DFT-r2SCAN gives rhombohedral In3GaNAs3 (R3m) (at 4 GPa) a density of states within about 0.2 eV of the Fermi level of 0.108 states/eV per atom.
PET-MAD-S 1.6 (machine-learned potential) predicts that orthorhombic Ta5Bi (Cmmm) has a volume of 19 Å³/atom.
PET-OMAD-S+D3(BJ) (machine-learned potential) predicts that rhombohedral In2GaAlP4 (R3m) has an energy of formation of -0.3 eV/atom.
DFT-PBEsol gives delafossite silver aluminate (R-3m) (+0.75% uniaxial strain along [11-20]) a volume of 11 Å³/atom. In the lab, unstrained AgAlO2 (P63/mmc) shows a volume of 11.09 Å³/atom (diffraction).
DFT-PBEsol gives HfPtGe (Pnma) (+0.5% biaxial strain in the (010) plane) an energy relative to the unstrained cell of 0.767 meV/atom and a mean in-plane stress, positive in tension of 1.462 GPa.
TPSS predicts that tetragonal Zr4NO (I4_1md) (-3% uniaxial strain along [001]) (remark: doubtful: the average over energy may be far from the value at the Fermi level itself, and can even change the other way) has a density of states within about 0.4 eV of the Fermi level of 0.503 states/eV per atom.
DFT-PBEsol gives orthorhombic TlNa4Cl5 (Immm) (remark: without LO-TO splitting) a top optical phonon of 221 cm-1.
HSE12 gives XeC2O4F2 (C2/m) (-3% biaxial strain in the (100) plane) a calculated band gap of 5.3 eV.
DFT-PBEsol gives trigonal FeNi2 (P-3m1) a lowest optical phonon at the zone centre (negative if imaginary) of 124.6 cm⁻¹.
DFT (LDA) gives Rh3Ni3Ru2Al8 (P4mm) (remark: doubtful: it includes the strain energy of another functional's geometry) an energy of formation of -0.9 eV/atom.
DFT-r2SCAN predicts that cubic NbRh2 (Fd-3m) has a volume of 15 Å³/atom.
r²SCAN+D4 predicts that rhombohedral As4Te3 (R-3m) has a density of states within about 0.4 eV of the Fermi level of 0.195 states/eV per atom.
DFT-HSE06 gives GaB2As3 (P63mc) (-1% biaxial strain in the (0001) plane) a calculated smallest direct gap of 1.007 eV.
SevenNet-l3i5 (machine-learned potential) gives orthorhombic HfTa2C (Cmcm) an energy of formation of -0.2 eV/atom.
optPBE-vdW gives Ti4AlN3 (P63/mmc) (+1% biaxial strain in the (10-10) plane) a volume of 12 Å³/atom. Experimentally, unstrained Ti4AlN3 (P63/mmc) has a volume of 11.33 Å³/atom (diffraction).
DFT-PBEsol predicts that orthorhombic Ba2AgAuIn (Pmmm) has a volume of 30 Å³/atom.
Stillinger-Weber (force field) gives Zn5S3Se2 (R3m) (-1.5% uniaxial strain along [0001]) an energy relative to the unstrained cell of 1.410 meV/atom and a uniaxial stress, positive in tension of -1.450 GPa.
CHGNet 0.3.0 (machine-learned potential) predicts that tetragonal In5CN4 (I4/m) (+1.5% biaxial strain in the (110) plane) has an energy relative to the unstrained cell of 2.435 meV/atom and a mean in-plane stress, positive in tension of 1.922 GPa.
BEEF-vdW predicts that RuBi4Br2 (I4/m) has a calculated band gap of 0.6 eV.
HSE12+SOC predicts that stannite Cu2HgGeS4 (+1% biaxial strain in the (100) plane) has a calculated smallest direct gap of 1.594 eV, an energy relative to the unstrained cell of 1.001 meV/atom and a mean in-plane stress, positive in tension of 0.795 GPa. In experiments on unstrained Cu2HgGeS4 (high-temperature orthorhombic, Pmn21), the band gap is 1.6 eV.
DFT-r2SCAN predicts that tetragonal Ga3PBi2 (P4/mmm) has a density of states within about 0.2 eV of the Fermi level of 0.423 states/eV per atom.
PET-OMat-S (machine-learned potential) gives orthorhombic Ni2Ru2Al5Si3 (Fmm2) an energy of formation of -0.4 eV/atom.
DFT-HSE06 gives ZrTe (P63mc) a calculated smallest direct gap of 0.401 eV.
v2-sregTM gives tetragonal manganese distannide (MnSn2) (I4/mcm) (+0.8% uniaxial strain along [001]) a density of states within about 0.2 eV of the Fermi level of 0.486 states/eV per atom, a spin polarisation near the Fermi level of -28.59 % and a largest spin moment on one atom of 2.387 μB. In experiments on unstrained MnSn2 (tetragonal, I4/mcm), the ordered moment is 2.33 μB (for Mn, 4.2 K).